DFT results

Q: What does r2SCAN, for the best-conducting or the mean polarisation give for N1 Ti2 Zn1 (Cmcm) (remark: above a zero of ε1 at 1.34 eV that is too damped to count)?
A: The energy of the first plasmon for the polarisation of highest conductivity or averaged over polarisations is 15.73 eV.

Q: What does r2SCAN+rVV10 give for Zn2TeS (P-4m2)?
A: The shear elastic modulus is 29 GPa and the modulus of elasticity in tension is 75 GPa.

Q: What does Boltzmann equation in r2SCAN give for Ba2 Ge1 Se1 (Cmcm)?
A: The off-diagonal share of κ_lat at room temperature with the r2SCAN meta-GGA is 2.46 % and the mean relative phonon linewidth at room temperature (r2SCAN) is 1.5 %.

Task: estimate the phonons at Γ and the response to a field (r2SCAN+rVV10) result for Cu2 S3 Si1 (Cmc2₁).
Answer: DC dielectric constant specified in the AMSET settings 9.5 and effective phonon energy for polar optical scattering 51 meV

Q: What does DFT (r2SCAN) give for Fe1 Sb4 (C2/m)?
A: The shear elastic modulus is 27 GPa and the modulus of elasticity in tension is 71 GPa.

Task: estimate the r2SCAN+U, quasi-harmonic to first order result for orthorhombic nickel arsenate.
Answer: r2SCAN+U mean linear CTE at room temperature 7.3 10⁻⁶/K, mean linear thermal expansion coefficient from 300 to 1000 K calculated with r2SCAN+U 8.8 10⁻⁶/K, Grüneisen γ (r²SCAN+U, 300 K) 1.122 and αK_T at room temperature from r²SCAN+U 3.21 MPa/K

Task: estimate the DFT (r2SCAN) result for the (211) surface of ScMo2O6 (P42/mnm).
Answer: work function φ 4.6 eV

Q: What does DFT (r2SCAN) give for a (101)-oriented surface of B2 Hf1 Tc1 (Pnma)?
A: The surface energy γ is 2.9 J/m².

Q: What does r2SCAN+U give for In2 O5 V1 (Pna2₁)?
A: The computed band gap is 0.8 eV.

Q: What does r2SCAN+rVV10 give for TlZrF5 (P21/c)?
A: The cell volume per atom is 15 A^3/atom.
When it is measured, the volume is 15.10 Å³/atom (diffraction).

Q: What does r2SCAN+U give for MgVO3 (P-1)?
A: The cell volume per atom is 10 A^3/atom.
In the lab, MgVO3 (Cmmm) shows a volume of 13.88 Å³/atom (diffraction).

Q: What does DFT (r2SCAN) give for La6OsO12 (R-3)?
A: The shear elastic modulus is 52 GPa and the modulus of elasticity in tension is 138 GPa.